DFT results

We ran r²SCAN+rVV10 on the yttrium copper manganese germanide YCuMnGe₂ in I-4m2 (+0.75% uniaxial strain along [110]) and found that its magnetization M is 0.74 Bohr magnetons per atom.

We ran MN15-L on O$_{2}$TeY$_{2}$ in I4/mmm ((110)-plane biaxial strain: -0.8%) and found that its calculated band gap is 1.25 eV.

When paramelaconite (Cu$_{4}$O$_{3}$) is calculated with HSE06, the atomic volume is 12.0 Å³/atom. Measurements on Cu4O3 (I41/amd) find a volume of 12.09 Å³/atom (diffraction).

We ran r2SCAN on Cu$_{3}$Mg$_{3}$S$_{4}$Te$_{2}$ in P3m1 (at 1 gigapascals) and found that its length of lattice vector a is 3.879 Å, its unit cell dimension c is 20.35 Å, its mass per unit volume is 4.051 g cm⁻³, its average distance from each atom to its closest neighbor is 2.379 Å, its d$_{min}$(S–first shell) is 2.254 Å and its maximum first-shell S–neighbour separation r$_{max}$ is 2.378 Å.

We ran PET-MAD-S 1.6+D3(BJ) (machine-learned potential) on ZnMoN2 in P63/mmc and found that its isotropic shear modulus μ (Hill approximation) is 136.4 GPa, its VRH Young's modulus is 353.3 GPa, its C$_{11}$ is 569.9 GPa, its C$_{12}$ is 181.1 GPa, its C$_{13}$ is 146.2 GPa and its C$_{33}$ is 505.4 GPa.

When GaIn2AlN4 in I-4 is calculated with r2SCAN, the isotropic shear modulus μ (Hill approximation) is 84.05 GPa, the VRH Young's modulus is 216.4 GPa, the C$_{11}$ is 239.1 GPa, the C$_{12}$ is 136.7 GPa and the C$_{13}$ is 138.8 GPa.

When Al$_{2}$O$_{3}$ in R$\bar{3}$ is calculated with r²SCAN-L, the atomic volume is 8.9 Å³/atom. In experiments on Al2O3 (R-3c), the volume is 8.47 Å³/atom (diffraction).

When As$_{2}$La$_{4}$Ni$_{4}$PSb in Imm2 is calculated with r2SCAN (remark: doubtful: the cell and its end members may not have kept one structure), the mixing energy relative to La$_{2}$Ni$_{2}$AsP and La$_{2}$Ni$_{2}$AsSb in the P$\bar{6}$m2 structure is -0.704 meV atom⁻¹.

We ran PBEsol on Al$_{3}$MoPtTi in Amm2 and found that its ΔE$_{f}$ is -0.58 eV per atom.

When Ag2MnSiS3Se in Cm is calculated with LDA, the atomic volume is 20.5 Å³/atom.

We ran r2SCAN on Ge$_{4}$SiSn in P3m1 and found that its ΔE$_{f}$ is 0.06 eV per atom.

We ran TPSS on SnV in P6/mmm and found that its density of states within about 0.2 eV of the Fermi energy is 0.858 states/eV per atom.